Computed values

BaMn2Sb2 [I4/mmm] by DFT (LDA) (remark: not the ground state) → N(E) within ~0.4 eV of E$_F$ 0.983 states/eV per atom, near-E$_F$ spin polarization -28.32 %, highest spin magnetic moment among all atomic sites 3.139 Bohr magnetons; vs lab value: ordered moment 3.83 μB (tetragonal ThCr2Si2-type, single crystal, for Mn, 6 K, single-crystal neutron diffraction)
rhombohedral ordered Mg$_{0.2}$Zn$_{0.8}$O [R3m], neutral missing O atom (site 4 of 5), 30 atoms per supercell by DFT-PBEsol → average displacement of first-nearest-neighbor atoms away from the defect site -0.070 Å, greatest distance moved by any host atom 0.275 Å
tetragonal Ga$_3$As$_2$Sb [I$\bar{4}$m2], (1 0 0)-oriented surface, film thickness 6.3 Å by MS2 (remark: doubtful: it includes the strain energy of another functional's geometry) → surface energy per unit area 0.67 J/m²
orthorhombic ZrHf$_3$C$_3$N [Pmmm] by DFT-PBE → N(E) within ~0.4 eV of E$_F$ 0.198 states/eV per atom
monoclinic MoW$_2$S$_3$Se$_3$ [Cm] by PBE+D3(BJ) → average volume per atom 18.6 Å^3/atom
Ti2SnN3Br [P4/mmm] by PET-OMat-S (machine-learned potential) (remark: without LO-TO splitting) → maximum zone-center phonon frequency (no LO-TO splitting) 497 1/cm
monoclinic hafnium zirconium titanium nitride (HfZr$_4$Ti$_2$N$_7$) [Cm] by DFT-PBEsol → formation energy -1.93 eV atom⁻¹
monoclinic ordered W$_{0.75}$Mo$_{0.25}$TeSe [Pm] by DFT-PBE → N(E) within ~0.4 eV of E$_F$ 0.277 states/eV per atom
monoclinic intermetallic Fe$_2$Ni$_2$AuCu [Pm], neutral Cu-on-Ni antisite (next to 2 Au, 1 Cu, 3 Fe and 6 Ni), vs. pure elements, 36 atoms/cell by DFT-PBE → defect formation energy 0.19 eV
monoclinic ordered NbS$_{1.25}$Te$_{0.75}$ [Cm] by PET-OMat-S (machine-learned potential) (remark: doubtful: it includes the strain energy of another functional's geometry) → formation energy -0.79 eV atom⁻¹
monoclinic ordered Al$_{0.5}$In$_{0.5}$B$_3$P$_2$Sb$_2$ [Cm] by PET-OMat-S (machine-learned potential) → G$_H$ 37.83 GPa, isotropic Young's modulus in the Voigt–Reuss–Hill (VRH) scheme 96.53 GPa, max. Γ phonon freq. (computed cell) 786.3 1/cm, mixing enthalpy with respect to Pm InB$_3$P$_2$Sb$_2$ and Pm AlB$_3$P$_2$Sb$_2$ 4.809 meV per atom
BiSbTe$_3$, Si at the Bi position in a sheet, 25% Si doping by hybrid DFT (HSE06) → calculated maximum gap around the Fermi energy 0.609 eV, calculated HOMO-LUMO energy gap ΔE$_{HL}$ 0.000 eV
CuPt-ordered InAs$_{0.5}$Sb$_{0.5}$, (11$\bar{2}$0)-oriented surface, film thickness 8.8 Å by vdW-DF-C09 → ionization potential 4.69 eV
Fe2N [Pbcn], (001) surface, 9.5 Å film by DFT-PBE → average nearest-neighbor distance 1.873 Å, slab thickness d between the centres of the outermost atoms 8.137 Å, minimum interatomic distance 1.849 Å
monoclinic Ni$_2$PtPdTi$_4$Si$_4$ [Pm] by revTPSS → N(E) within ~0.4 eV of E$_F$ 0.492 states/eV per atom
hexagonal intermetallic Zr$_3$Nb$_2$Ga$_3$ [P6$_3$/mcm], Cd at the Ga position, on 1 of 12 sublattice sites by DFT-PBEsol → length of lattice vector a 7.970 Å, lattice constant c 5.373 Å, average nearest-neighbor distance at the 11-coordinate dopant site 2.916 Å, volumetric strain based on volume per atom 0.799 %